- anhydrite (CaSO4) (Cmcm): r²SCAN shear modulus G 33.7 GPa, Young's modulus 86.8 GPa, Poisson ratio 0.29, crystal density 2.97 g/cm3, bulk modulus −V(∂P/∂V) 68.5 GPa, AU 2.7; vs lab value: shear modulus = 33.6 GPa (anhydrite, isotropic polycrystalline average), Young's modulus = 79 GPa (anhydrite), Poisson's ratio = 0.273 (295 K, Voigt-Reuss-Hill average of measured elastic constants), density = 2.97 g/cm³ (298 K), bulk modulus = 54.9 GPa (295 K, Voigt-Reuss-Hill average of measured elastic constants)
- orthorhombic LiGe3P3 (No. 26): r²SCAN shear modulus G 23.6 GPa, Young's modulus 58.7 GPa, Poisson ratio 0.24, crystal density 3.64 g/cm3, bulk modulus −V(∂P/∂V) 35.1 GPa, AU 2.4